DFT results

crystal	space group	theory	result	observed
Ti₂ZrBa₃O₉	P4/mmm, No. 123	r2SCAN	crystal density 6.085 g/cm^3; average distance from each atom to its closest neighbor 2.171 angstrom; cell length a 4.084 angstrom; c lattice constant 12.15 angstrom; mean bond length between the Ba site and its 12 nearest neighbours 2.881 angstrom	-
wurtzite GaAs	-	Tersoff (force field)	aggregate shear-wave velocity V_S 2.715 km/s; θ_D from elastic constants 318.4 K	GaAs (F-43m): transverse speed of sound = 3.35 km/s (single crystal, 300 K, piezoelectrically active shear mode), Debye temperature = 345 K (calorimetric, low-temperature T^3 limit of the heat capacity)
CuIr	P6̄m2, No. 187	LDA	calculated band-gap energy 0.00 eV	-
TaC	P63/mmc	PBEsol	volume 12.9 Å^3/atom	TaC (Fm-3m): volume = 11.04 Å³/atom (diffraction)
Pd₂PSb₂I	P2₁, No. 4	WC	DOS within ~0.4 eV of E_F 0.411 states/eV per atom	-
Sn3PbGe4Si4	Cm	revTPSS	DOS within ~0.4 eV of E_F 0.063 states/eV per atom	-
Li2Sr6SbAsO12	R-3	HSE06@PBE	calculated band-gap energy 4.90 eV	-
L12 PtNi₃	-	PBEsol	volume 11.7 Å^3/atom	-